Task: estimate the GFN1-xTB (tight binding) result for Sn5Ge3Si2 (Cm) (+0.5% biaxial strain in the (001) plane).
Answer: strain-induced change in total energy 0.404 meV per atom and mean in-plane stress σ_∥ (positive = tensile) 0.464 GPa

Task: estimate the PBE result for hexagonal La2O3 (P-3m1) (-0.5% biaxial strain in the (0001) plane).
Answer: unit-cell parameter a 3.918 Å, lattice constant c 6.220 Å, density ρ 6.543 g/cc, average nearest-neighbor distance ⟨d_NN⟩ 2.435 Å, shortest La–X distance (X in the first shell) 2.360 Å and distance from lanthanum to the furthest atom in its first coordination sphere 2.736 Å
As measured, unstrained La2O3 (P-3m1) has a = 3.938 Å. As measured, unstrained La2O3 (hexagonal, P-3m1) has a density of 6.51 g/cm³ (X-ray).

Q: What does PBE give for TiTaSiGe (Pmmm, no. 47) (under uniaxial strain of -1% in the [100] direction)?
A: The cell volume per atom is 15.9 Å3/atom.

Q: What does r2SCAN give for IrCuAl5 (Cm)?
A: The average DOS within approximately ±0.2 eV of the Fermi level is 0.289 states/eV per atom.

Q: What does r2SCAN give for LaAlO3 (Imma, no. 74) (at a pressure of 2 GPa)?
A: The calculated band-gap energy is 4.34 eV.
When LaAlO3 (R-3c) at ambient pressure is measured, the band gap is 5.6 eV (single crystal, optical measurement).

Task: estimate the MACE-MPA-0 (machine-learned potential) result for FeCo5Pt6 (Cmmm, no. 65).
Answer: cell volume per atom 13.6 Å3/atom

Q: What does HSE06 give for H (I4/mmm, no. 139) (under uniaxial strain of +1.2% in the [001] direction)?
A: The calculated lowest direct bandgap is 11.24 eV.
In the lab, unstrained H2 (solid, P63/mmc) shows an optical gap of 11.1 eV (solid hydrogen, absorption edge, approximate).

Task: estimate the PBEsol result for ordered Sc0.75Al0.25N (Cmmm, no. 65) ((001) in-plane biaxial strain of -1.6%).
Answer: unit-cell parameter a 6.075 Å, b lattice parameter 8.663 Å, lattice constant c 3.125 Å, density ρ 4.400 g/cc, average nearest-neighbor distance ⟨d_NN⟩ 2.146 Å and shortest Sc–X distance (X in the first shell) 2.167 Å